Computed values

When Fe2GeS2Se in Pc, #7 is calculated with MACE-MPA-0 (machine-learned potential), the shear modulus (Hill average) is 87.97 GPa, the Young's modulus (Hill average) is 208.5 GPa, the Poisson's ratio (Hill average) is 0.185, the longitudinal speed of sound in a polycrystal is 6.051 km/s, the transverse speed of sound in a polycrystal is 3.762 km/s and the elastic Debye temperature is 505.4 K.

We ran r2SCAN+rVV10 on the (100) surface of KAlF4 in I-4m2 (7.3 Å film) and found that its ionization energy is 9.57 eV.

When the (100) surface of stannite Cu2CdGeSe4 in I-42m (14.3 Å film) is calculated with PBEsol, the electron affinity is 4.97 eV.

We ran LDA on GaAl5As6 (100) in C2/m, #12 (d_slab = 13.4 Å) and found that its calculated band gap is 0.00 eV.

We ran PBEsol on CrB-type NbB (001) (d_slab = 4.7 Å) and found that its mean distance to the nearest neighbour is 2.056 Å, its distance between the film's outermost nuclei is 3.023 Å and its shortest distance between two atoms is 1.780 Å.

When C2As2Te in P-3m1, #164 is calculated with PBEsol+D3(BJ), the density of states within about 0.2 eV of the Fermi level is 0.229 states/eV per atom.

We ran PBEsol on B1 ZrN (110) (d_slab = 6.4 Å) and found that its mean distance to the nearest neighbour is 2.168 Å, its distance between the film's outermost nuclei is 4.666 Å and its shortest distance between two atoms is 2.145 Å.

When In4Ga2P3Sb3 in C2, #5 is calculated with PBEsol, the mean distance from P to its 4 nearest neighbours is 2.509 Å.

We ran r2SCAN+D3(BJ) on a two-dimensional structure of In2AlGaSe2Te2 in Pm, #6 (2L) and found that its calculated band gap is 1.14 eV.

Experiment gives bulk InSb (ZnS type, F-43m) a band gap of 0.17 eV (298 K). We ran WC on wurtzite InSb (10-10) (d_slab = 4.0 Å) and found that its calculated smallest direct gap is 1.511 eV.

When LiNbO3-type MnTiO3 is calculated with PBEsol, the calculated widest gap near the Fermi level is 0.840 eV and the calculated gap between filled and empty levels is 0.840 eV.

When MgAl (001) in Fd-3m, #227 (d_slab = 8.5 Å) is calculated with LDA (remark: doubtful), the density of states within about 0.2 eV of the Fermi level is 0.589 states/eV per atom.

We ran PBE on Cs2PbGeCl6 in Fm-3m and found that its hole mass (harmonic mean over directions) is 0.162 m_e, its shear modulus (Hill average) is 11.57 GPa, its Young's modulus (Hill average) is 29.97 GPa, its highest zone-centre vibration of the computed cell is 244.9 cm⁻¹, its Poisson's ratio (Hill average) is 0.295 and its longitudinal speed of sound in a polycrystal is 3.274 km/s.

We ran r2SCAN on Cu2AlInF8 in Immm, #71 (remark: doubtful: it includes the strain energy of another functional's geometry) and found that its energy of mixing from CuInF4 and CuAlF4 in the Cmmm structure is 9.306 meV/atom.

We ran LDA on I substituting for Te (3-fold site) in a sheet of GeBi2Te4 (1 in 16) and found that its calculated widest gap near the Fermi level is 0.875 eV and its calculated gap between filled and empty levels is 0.000 eV.

When a V_Hf (q = 0) center in a sheet of HfSSe (36 atoms per supercell, pure elements as reference) is calculated with LDA, the defect formation energy is 7.78 eV.

We ran vdW-DF-cx on LiLaSb2 (100) in P4/nmm, #129 (d_slab = 4.3 Å) (remark: doubtful) and found that its density of states within about 0.2 eV of the Fermi level is 0.395 states/eV per atom.

When the (001) surface of GeSiO4 in P2/c (9.3 Å film) is calculated with HSE06@PBE, the electron affinity is 3.37 eV.

In experiments on GaTe0.5Se0.5 (alloy, monoclinic, C2/m), the band gap is 1.8 eV (nanostructure, photoluminescence). We ran r2SCAN+D3(BJ) on a sheet of Ga2TeSe in P3m1 (3 layers) and found that its calculated band gap is 0.92 eV.

When a (001) film of W2Re (about 13 Å thick ({110} on the underlying cubic axes), with V for the outermost W) is calculated with WC, the calculated band gap is 0.00 eV.

We ran r2SCAN on a Ti_Si (q = 0) center (next to 4 Si, 2 Ti and 2 Zr) in ZrTi3Si8 in Amm2, #38 (36 atoms per supercell, pure elements as reference) and found that its defect formation energy is 1.27 eV.

When KPb2 in Fd-3m, #227 is calculated with PET-OMat-S (machine-learned potential), the bulk modulus is 21 GPa.

When Sr2ZrTiO6 in Fm-3m, #225 is calculated with PBEsol+U, the volume is 12.9 Å³/atom.

When m-HfO2 (001) (d_slab = 10.3 Å) is calculated with PBEsol, the ionization energy is 7.12 eV.